wurtzite ZnS (P63mc) was studied in PBE+D3(BJ), where its calculated direct gap Eg,dir equals 2.237 eV. Experimentally, it has a band gap of 3.91 eV (2H, 2 K, gap at Gamma). Within DFT-PBEsol, perovskite barium zirconium sulfide ((100)-plane biaxial strain: +2%) is found to have a calculated direct gap Eg,dir of 0.684 eV. Experimentally, unstrained BaZrS3 (distorted perovskite, Pnma) has a band gap of 1.85 eV (ceramic, optical measurement). Within HSEsol, α-bismuth ferrite is found to have a calculated direct gap Eg,dir of 3.311 eV and a largest on-site spin moment of 4.117 μB. Measurements on it find an ordered moment of 3.8 μB (for Fe, approximate). A two-dimensional crystal of GaNbO2Se2 was studied in DFT-PBE, where its calculated direct gap Eg,dir equals 1.051 eV. PbIn2ZrO6 (R32) (at 4.5 GPa) was studied in HSE06@PBE, where its calculated direct gap Eg,dir equals 3.460 eV. Within HSE06@PBE, tantala (Ta2O5) (Cmmm) (uniaxially strained by +4.5% along [001]) is found to have a calculated direct gap Eg,dir of 4.043 eV. In experiments on unstrained Ta2O5 (Amm2), the band gap is 4.0 eV (powder, diffuse reflectance). Ga5AlN6 (P3m1) (uniaxially strained by +1% along [11-20]) was studied in PBE0@PBE, where its calculated direct gap Eg,dir equals 4.079 eV. Y2ScAlO6 (P-6m2) (at 6 gigapascals) was studied in GW (G0W0 from PBE), where its calculated direct gap Eg,dir equals 5.525 eV.